Simulation summary

With MACE-MPA-0 (machine-learned potential), we obtain for monoclinic NbW<sub>4</sub>Mo (C2/m) a bulk modulus of 336 GPa.
With GGA-PBEsol, we obtain for monoclinic Sr<sub>3</sub>Zn<sub>2</sub>P<sub>4</sub> (C2/m) a bulk modulus of 59 GPa.
With r²SCAN, we obtain for orthorhombic Cr<sub>2</sub>WCo<sub>5</sub> (Cmmm) (remark: doubtful) a bulk modulus of 181 GPa.
Calculations on CsHSb2MoO9 (P21/c) with PET-OMat-S (machine-learned potential) yield a bulk modulus of 28 GPa.
With SevenNet-l3i5 (machine-learned potential), we obtain for monoclinic Fe<sub>2</sub>Pt<sub>3</sub>Pd<sub>7</sub> (C2/m) a bulk modulus of 182 GPa.
With MACE-MPA-0 (machine-learned potential), we obtain for Nb4ZnC2As (P-6m2) a bulk modulus of 173 GPa.
With PET-MAD-S 1.6 (machine-learned potential), we obtain for trigonal In<sub>6</sub>P<sub>3</sub>AsSb<sub>2</sub> (P3m1) a bulk modulus of 55 GPa.
Calculations on monoclinic CdSr<sub>2</sub>O<sub>3</sub> (C2/c) with MACE-MPA-0 (machine-learned potential) yield a bulk modulus of 91 GPa.
Calculations on orthorhombic FeSbP (Pmn2<sub>1</sub>) (in the unit cell of RuSbP) with SevenNet-l3i5 (machine-learned potential) yield a bulk modulus of 50 GPa.
Calculations on monoclinic Ru<sub>4</sub>Co<sub>2</sub>NiAl<sub>7</sub> (C2/m) with PET-OMat-S (machine-learned potential) yield a bulk modulus of 186 GPa.
With GGA-PBEsol, we obtain for Au2GaAl2 (Cmc21) a bulk modulus of 95 GPa.
Calculations on tetragonal TaGeAs (P4/nmm) with PET-OMat-S (machine-learned potential) yield a bulk modulus of 141 GPa.
With PET-OMat-S (machine-learned potential), we obtain for cubic TaCr<sub>2</sub> (Fd-3m) a bulk modulus of 239 GPa.
Calculations on Ir3RuCu2 (P4mm) with SevenNet-l3i5 (machine-learned potential) yield a bulk modulus of 186 GPa.
With r²SCAN, we obtain for CsCdCl2Br (P4/mmm) a bulk modulus of 34 GPa.
With GGA-PBEsol, we obtain for double perovskite Sr<sub>2</sub>CoOsO<sub>6</sub> (I4/m) a bulk modulus of 159 GPa.
With MACE-MPA-0 (machine-learned potential), we obtain for In8B2AsPSb8 (C222) a bulk modulus of 49 GPa.
In the lab, YS (Fm-3m) shows a bulk modulus of 93 GPa (powder, high-pressure energy-dispersive XRD). With r²SCAN, we obtain for cubic yttrium monosulfide (Fm-3m) (in the unit cell of LaS) a bulk modulus of 38 GPa.
With GGA-PBEsol, we obtain for Mg2CdZn2S5 (I-4m2) a bulk modulus of 66 GPa.
As measured, Sn0.8Ge0.2Te (alloy, Fm-3m) has a bulk modulus of 36.89 GPa (diamond-anvil synchrotron X-ray diffraction at room temperature). With GGA-PBEsol, we obtain for rhombohedral ordered Sn<sub>0.8</sub>Ge<sub>0.2</sub>Te (R-3m) a bulk modulus of 49 GPa.
With r²SCAN, we obtain for BaCaAsH (P63mc) a bulk modulus of 32 GPa.
With SevenNet-l3i5 (machine-learned potential), we obtain for monoclinic MnNi<sub>6</sub> (C2/m) a bulk modulus of 187 GPa.
Experiment gives TiC (Fm-3m) a bulk modulus of 242 GPa (NaCl structure, from elastic constants). Calculations on rock-salt titanium carbide with MEAM (force field) yield a bulk modulus of 243 GPa.
With PET-OMat-S (machine-learned potential), we obtain for orthorhombic Zr2TaMoGe2 (No. 26) a bulk modulus of 157 GPa.
Calculations on rhombohedral TlAlF<sub>6</sub> (R-3) with r²SCAN yield a bulk modulus of 35 GPa.
With MACE-MPA-0 (machine-learned potential), we obtain for hexagonal Sc<sub>6</sub>RuS<sub>2</sub> (P-62m) a bulk modulus of 81 GPa.
Calculations on tetragonal Mo<sub>8</sub>Ir (I4/mmm) with PET-OMat-S (machine-learned potential) yield a bulk modulus of 249 GPa.
With SevenNet-l3i5 (machine-learned potential), we obtain for Li2PbCrO4 (I-42m) (remark: doubtful: the cell is unstable against strain in DFT) a bulk modulus of 63 GPa.
Calculations on orthorhombic YSeCl (Pmmn) with SevenNet-0+D3(BJ) (machine-learned potential) yield a bulk modulus of 28 GPa.
With PET-OMat-S (machine-learned potential), we obtain for rhombohedral Ni<sub>2</sub>CrAl<sub>3</sub>O<sub>8</sub> (R-3m) a bulk modulus of 181 GPa.
With r²SCAN, we obtain for Cd3BiCl3 (Pm) (remark: doubtful: the cells may differ in a second way, such as a distortion that only some of them made, so their differences needn't come from the stated change) a bulk modulus of 14 GPa.
With GGA-PBEsol, we obtain for WNi4Al (F-43m) (on the lattice of WMn4Al) a bulk modulus of 231 GPa.